DFT results

formula & space group & system & theory & remark & result & observed \\
\hline
orthorhombic perovskite cadmium metastannate & - & +2.25% uniaxial deformation along [010] & r²SCAN & - & unit cell dimension a 5.582 Å; unit cell dimension b 8.100 Å; lattice parameter c 5.458 Å; ρ 7.512 g/cm³; ⟨dNN⟩ 2.110 Å; minimum distance from Cd to its nearest neighbors 2.263 Å & CdSnO3 (Pnma): a = 5.577, b = 7.874, c = 5.458 Å (single crystal, 300 K, on the paper's own axes); unstrained CdSnO3 (perovskite type, Pnma): density = 7.615 g/cm³ (X-ray cell volume) \\
Sr2HfTiO6 & P4/mmm & - & PBEsol & - & unit cell dimension a 5.644 Å; lattice parameter c 4.023 Å; ρ 6.448 g/cm³; ⟨dNN⟩ 2.137 Å; minimum distance from Sr to its nearest neighbors 2.822 Å; longest Sr–neighbour distance in the first coordination sphere 2.834 Å & - \\
DyCo4B & P6/mmm & - & PBE & - & unit cell dimension a 5.005 Å; lattice parameter c 6.818 Å & a = 4.991 Å (CeCo4B type, 298 K) \\
Y2PdInSn4 & P4/mmm & +1.5% uniaxial deformation along [110] & PBEsol & - & unit cell dimension a 4.623 Å; lattice parameter c 8.612 Å; ρ 7.886 g/cm³; ⟨dNN⟩ 3.109 Å; minimum distance from Y to its nearest neighbors 3.066 Å; longest Y–neighbour distance in the first coordination sphere 3.302 Å & - \\
chalcopyrite silver selenogallate & I-42d & - & PBEsol & - & unit cell dimension a 5.924 Å; lattice parameter c 11.15 Å; ρ 5.696 g/cm³; ⟨dNN⟩ 2.477 Å; minimum distance from Ga to its nearest neighbors 2.436 Å; longest Ga–neighbour distance in the first coordination sphere 2.436 Å & a = 5.985, c = 10.9 Å (chalcopyrite, 298 K), density = 5.84 g/cm³ (chalcopyrite, X-ray) \\
cubic SbK3 & Fm-3m & - & r²SCAN & - & unit cell dimension a 8.459 Å; ρ 2.624 g/cm³; ⟨dNN⟩ 3.663 Å & a = 8.493 Å (powder), density = 2.59 g/cm³ (cubic, X-ray density) \\
YFeNb2O8 & P2/c & - & PBE+U & - & unit cell dimension a 5.175 Å; unit cell dimension b 5.839 Å; lattice parameter c 10.98 Å; angle β between the conventional lattice vectors a and c 116.5 deg & - \\
WMoN2 & P-3m1 & -2% biaxial strain parallel to (11-20) & PBEsol & - & unit cell dimension a 2.799 Å; lattice parameter c 5.575 Å; ρ 13.27 g/cm³; ⟨dNN⟩ 2.141 Å; minimum distance from W to its nearest neighbors 2.140 Å; longest W–neighbour distance in the first coordination sphere 2.146 Å & - \\
TaWSe4 & P-6m2 & +4.5% biaxial strain in the (0001) plane & rev-vdW-DF2 & - & unit cell dimension a 3.528 Å; lattice parameter c 12.77 Å; ρ 8.212 g/cm³; ⟨dNN⟩ 2.610 Å; minimum distance from Se to its nearest neighbors 2.596 Å; longest Se–neighbour distance in the first coordination sphere 2.625 Å & unstrained W0.50Ta0.50Se2 (alloy, CdCl2 type, R-3m): density = 8.999 g/cm³ (powder, X-ray density) \\
AlIn3Sb2Bi2 & Fmm2 & +2% uniaxial deformation along [010] & PBE & - & unit cell dimension a 9.575 Å; unit cell dimension b 9.874 Å; lattice parameter c 10.05 Å; ρ 7.219 g/cm³; ⟨dNN⟩ 2.954 Å; minimum distance from Al to its nearest neighbors 2.843 Å & - \\
zirconium(IV) molybdate & - & two-dimensional crystal & PBEsol & - & unit cell dimension a 5.886 Å; ⟨dNN⟩ 1.781 Å; distance between the outermost atomic planes 6.925 Å; minimum distance from Mo to its nearest neighbors 1.685 Å; longest Mo–neighbour distance in the first coordination sphere 1.797 Å & - \\
Ni4GeSi3 & R3 & +0.5% biaxial strain parallel to (0001) & PBE & - & unit cell dimension a 6.466 Å; lattice parameter c 7.971 Å; ρ 6.759 g/cm³; ⟨dNN⟩ 2.387 Å; minimum distance from Ni to its nearest neighbors 2.369 Å; longest Ni–neighbour distance in the first coordination sphere 2.890 Å & - \\
HfGeSiO6 & P2 & - & r²SCAN & - & unit cell dimension a 5.313 Å; unit cell dimension b 6.090 Å; lattice parameter c 5.606 Å; ρ 3.864 g/cm³; ⟨dNN⟩ 1.689 Å; angle β between the conventional lattice vectors a and c 117.3 deg & - \\
Co3PdTe4 & P2/m & - & PBE & doubtful & unit cell dimension a 5.418 Å; unit cell dimension b 3.970 Å; lattice parameter c 6.978 Å; ρ 8.782 g/cm³; ⟨dNN⟩ 2.617 Å; angle β between the conventional lattice vectors a and c 91.39 deg & - \\
TiWSi4 & Amm2 & -2.4% uniaxial deformation along [001] & r²SCAN & - & unit cell dimension a 3.882 Å; unit cell dimension b 3.382 Å; lattice parameter c 12.58 Å; ρ 6.916 g/cm³; ⟨dNN⟩ 2.551 Å; minimum distance from Ti to its nearest neighbors 2.621 Å & - \\
ReMoO6 & Pmm2 & -3% uniaxial deformation along [010] & PBEsol & - & unit cell dimension a 3.773 Å; unit cell dimension b 7.320 Å; lattice parameter c 3.840 Å; ρ 5.920 g/cm³; ⟨dNN⟩ 1.824 Å; minimum distance from Mo to its nearest neighbors 1.747 Å & - \\
Ca2Mn3Ni9As7 & P-6 & - & PBE & - & unit cell dimension a 9.492 Å; lattice parameter c 3.836 Å & - \\
SrNiSe2O6 & C2/c & - & PBE+U & - & unit cell dimension a 7.929 Å; unit cell dimension b 5.272 Å; lattice parameter c 15.19 Å; angle β between the conventional lattice vectors a and c 93.30 deg & - \\
A-site-ordered perovskite SrCu3Ru4O12 & - & - & PBE & - & unit cell dimension a 7.498 Å; ρ 6.890 g/cm³; ⟨dNN⟩ 1.990 Å & - \\
Cd2I3Cl & R-3m & -0.8% biaxial strain parallel to (0001) & PBE+D3(BJ) & - & unit cell dimension a 8.224 Å; lattice parameter c 20.41 Å; ρ 5.342 g/cm³; ⟨dNN⟩ 2.870 Å; minimum distance from I to its nearest neighbors 2.961 Å; longest I–neighbour distance in the first coordination sphere 2.970 Å & - \\
gadolinium oxide fluoride & Fddd & - & PBE+U & - & unit cell dimension a 7.583 Å; unit cell dimension b 8.983 Å; lattice parameter c 11.00 Å & - \\
vacancy-ordered double perovskite K2PtBr6 & Fm-3m & - & LDA & - & unit cell dimension a 9.989 Å; ρ 5.016 g/cm³; ⟨dNN⟩ 2.693 Å; minimum distance from Br to its nearest neighbors 2.453 Å; longest Br–neighbour distance in the first coordination sphere 2.453 Å & a = 10.27 Å (K2PtCl6 type, cubic, X-ray powder diffraction), density = 4.54 g/cm³ \\
ScInSi2O7 & C2 & +1% uniaxial deformation along [010] & PBE & - & unit cell dimension a 6.637 Å; unit cell dimension b 8.759 Å; lattice parameter c 4.733 Å; ρ 4.064 g/cm³; ⟨dNN⟩ 1.731 Å; minimum distance from Si to its nearest neighbors 1.626 Å & - \\
Zn4InFeO7 & P6_3/mmc & - & PBE+U & - & unit cell dimension a 3.342 Å; lattice parameter c 33.48 Å & a = 3.294, c = 32.99 Å ((1,4)-type) \\